At the RPBE level, Ni shows an average DOS within approximately ±0.2 eV of the Fermi level of 1.732 states/eV per atom, a mean Fermi velocity ⟨v_F⟩ of 2.742 10⁵ m/s, a spin polarisation of the electronic states near the Fermi level of -80.07 % and a maximum local spin moment of 0.680 μB. In the lab, it shows an ordered moment of 0.6 μB (for Ni, reduced to saturation at 0 K).
According to DFT (PBEsol), sulvanite Cu3VS4 has a volume per atom of 18.9 Å³/atom. As measured, it has a volume of 19.59 Å³/atom (diffraction).
According to DFT (PBE), AlGa3P4 [P-43m] (remark: without LO-TO splitting) has a maximum zone-center phonon frequency (no LO-TO splitting) of 420 cm^-1.
According to DFT (PBE), GeSi2 [C2/c] (-1.2% biaxial strain in the (001) plane) (remark: doubtful) has an electron effective mass of 0.26 m_e.